Task: estimate the optB88-vdW//rev-vdW-DF2 result for PdP₃ in Im3̄ (remark: not checked against measurements; counts from a falsely ferromagnetic state of an element).
Answer: formation energy per atom (from solid Pd and black phosphorus) -0.25 eV/atom

Task: estimate the rev-vdW-DF2 result for RuI₃ in Pmmn (remark: not checked against measurements).
Answer: formation energy per atom (from solid Ru and I₂ gas) -0.36 eV/atom

Task: estimate the RPBE//rev-vdW-DF2 result for Hf2P in Pnnm (remark: not checked against measurements).
Answer: formation energy per atom (from solid Hf and black phosphorus) -0.98 eV/atom

Q: What does r²SCAN+rVV10//rev-vdW-DF2 give for WO₂F₂ in Cmcm (remark: not checked against measurements; has imaginary modes)?
A: The formation energy per atom (from solid W and O₂ gas and F₂ gas) is -2.64 eV/atom.

Q: What does RPBE//rev-vdW-DF2 give for beta′-MoO₃ (remark: not checked against measurements)?
A: The formation energy per atom is -1.78 eV/atom.
As measured, MoO3 (molybdite, Pnma) has a formation enthalpy of -745.2 kJ/mol, or -1.9308 eV/atom (298.15 K).

Q: What does RPBE on rescaled r²SCAN geometries give for V2N in P-31m?
A: The formation energy per atom is -0.84 eV/atom.
When V2N (P-31m) is measured, the formation enthalpy is -264.5 kJ/mol, or -0.9138 eV/atom (298 K).

Task: estimate the PBEsol on r²SCAN geometries result for TaSi2 in P6222.
Answer: formation energy per atom -0.58 eV/atom
Experiment gives TaSi2 (P6222) a formation enthalpy of -119.3 kJ/mol, or -0.4122 eV/atom (298 K).

Task: estimate the optB88-vdW//rev-vdW-DF2 result for Pd₂Al in Pnma (remark: counts from a falsely ferromagnetic state of an element).
Answer: formation energy per atom -0.82 eV/atom

Task: estimate the RPBE//rev-vdW-DF2 result for MoO₂Br₂ in Cc (remark: not checked against measurements; has imaginary modes).
Answer: formation energy per atom (from solid Mo and O₂ gas and Br₂ gas) -1.23 eV/atom

Task: estimate the optB88-vdW//rev-vdW-DF2 result for Nb₃Cl₈ in P3̄m1 (remark: not checked against measurements; open d shells are described poorly without a U).
Answer: formation energy per atom -1.57 eV/atom
Experiment gives it a formation enthalpy of -1610 kJ/mol (Nb3Cl8 type).

Task: estimate the r²SCAN+rVV10//rev-vdW-DF2 result for CdCl2-type CoCl₂ (remark: not checked against measurements; open d shells are described poorly without a U).
Answer: formation energy per atom -1.11 eV/atom
In the lab, it shows a formation enthalpy of -326 kJ/mol (298 K).

Q: What does optB88-vdW//rev-vdW-DF2 give for ZrI₃ in P6₃/mcm (remark: not checked against measurements; has imaginary modes)?
A: The formation energy per atom (from solid Zr and I₂ gas) is -1.34 eV/atom.

Task: estimate the PBEsol on r²SCAN geometries result for Ti₂CN in I4₁/amd (alloy with ordered site occupancies).
Answer: formation energy per atom (against diamond) -1.47 eV/atom

Task: estimate the optB88-vdW//rev-vdW-DF2 result for ZnCl2 in P42/nmc (remark: not checked against measurements; has imaginary modes).
Answer: formation energy per atom -1.35 eV/atom
When ZnCl2 (phase not stated) is measured, the formation enthalpy is -415.05 kJ/mol (298.15 K).

Task: estimate the optB88-vdW//rev-vdW-DF2 result for Nb₃I₈ in R3̄m (remark: not checked against measurements; open d shells are described poorly without a U).
Answer: formation energy per atom (from solid Nb and I₂ gas) -0.89 eV/atom

Task: estimate the RPBE//rev-vdW-DF2 result for VF₅ in Pnma (remark: not checked against measurements; has imaginary modes).
Answer: formation energy per atom -2.63 eV/atom
In the lab, it shows a formation enthalpy of -1481 kJ/mol (orthorhombic).

Q: What does r²SCAN+rVV10 on rescaled r²SCAN geometries give for Ni₃Si in Pm3̄m?
A: The formation energy per atom is -0.46 eV/atom.
In the lab, it shows a formation enthalpy of -149 kJ/mol (298 K).

Q: What does optB88-vdW//rev-vdW-DF2 give for Rh₅Si₃ in Pbam?
A: The formation energy per atom is -0.66 eV/atom.

Task: estimate the RPBE on r²SCAN geometries result for ZrN in Fm3̄m.
Answer: formation energy per atom -1.54 eV/atom
Experiment gives ZrN (Fm-3m) a formation enthalpy of -355.28 kJ/mol (298 K).

Task: estimate the r²SCAN+rVV10//rev-vdW-DF2 result for Ti4O7 in P-1 (remark: not checked against measurements; open d shells are described poorly without a U).
Answer: formation energy per atom -3.33 eV/atom
Measurements on it find a formation enthalpy of -3404.5 kJ/mol (single crystal, 298.15 K, 3rd law equilibria).

Q: What does rev-vdW-DF2 give for Hf₃P in P4₂/n (remark: not checked against measurements)?
A: The formation energy per atom (from solid Hf and black phosphorus) is -0.81 eV/atom.

Task: estimate the r²SCAN+rVV10//rev-vdW-DF2 result for PtF₄ in Fdd2 (remark: not checked against measurements; has imaginary modes).
Answer: formation energy per atom -1.46 eV/atom
Measurements on PtF4 (Fdd2) find a formation enthalpy of -681.2 kJ/mol, or -1.412 eV per atom (at 298 K, by solution calorimetry).

Task: estimate the optB88-vdW//rev-vdW-DF2 result for Nb₄C₃ in Pm3̄m (remark: not checked against measurements; has imaginary modes).
Answer: formation energy per atom -0.47 eV/atom

Task: estimate the r²SCAN+rVV10//rev-vdW-DF2 in VASP result for MnP-type NiSi in Pnma.
Answer: formation energy per atom -0.48 eV/atom
In the lab, NiSi (Pnma) shows a formation enthalpy of -20.5 kcal/mol (298 K, listed as formation energy).

Q: What does r²SCAN+rVV10//rev-vdW-DF2 give for delta-Pd2Al3 in P-3m1 (remark: counts from a falsely ferromagnetic state of an element)?
A: The formation energy per atom is -0.79 eV/atom.

Task: estimate the optB88-vdW//rev-vdW-DF2 result for Ni₃P in I4̄ (remark: not checked against measurements).
Answer: formation energy per atom (from solid Ni and black phosphorus) -0.40 eV/atom

Q: What does r²SCAN+rVV10//rev-vdW-DF2 give for TaI₄ in P1̄ (remark: not checked against measurements)?
A: The formation energy per atom (from solid Ta and I₂ gas) is -0.84 eV/atom.

Task: estimate the optB88-vdW//rev-vdW-DF2 result for Ru₂Si in Pnma.
Answer: formation energy per atom -0.30 eV/atom

Task: estimate the rev-vdW-DF2 result for Pd₆P in P2₁/c (remark: not checked against measurements; counts from a falsely ferromagnetic state of an element).
Answer: formation energy per atom (from solid Pd and black phosphorus) -0.30 eV/atom

Q: What does r²SCAN+rVV10//rev-vdW-DF2 give for pyrite-type SiP2 in Pa-3 (remark: not checked against measurements)?
A: The formation energy per atom (from solid Si and black phosphorus) is -0.17 eV/atom.

Task: estimate the PBEsol on r²SCAN geometries result for W₂C in P3̄1m.
Answer: formation energy per atom (against diamond) -0.08 eV/atom

Q: What does RPBE//rev-vdW-DF2 give for NbO₂ in I4₁/a (remark: not checked against measurements)?
A: The formation energy per atom is -2.35 eV/atom.
In the lab, NbO2 (I) shows a formation enthalpy of -794.96 kJ/mol (single crystal, 298.15 K, oxygen bomb calorimetry).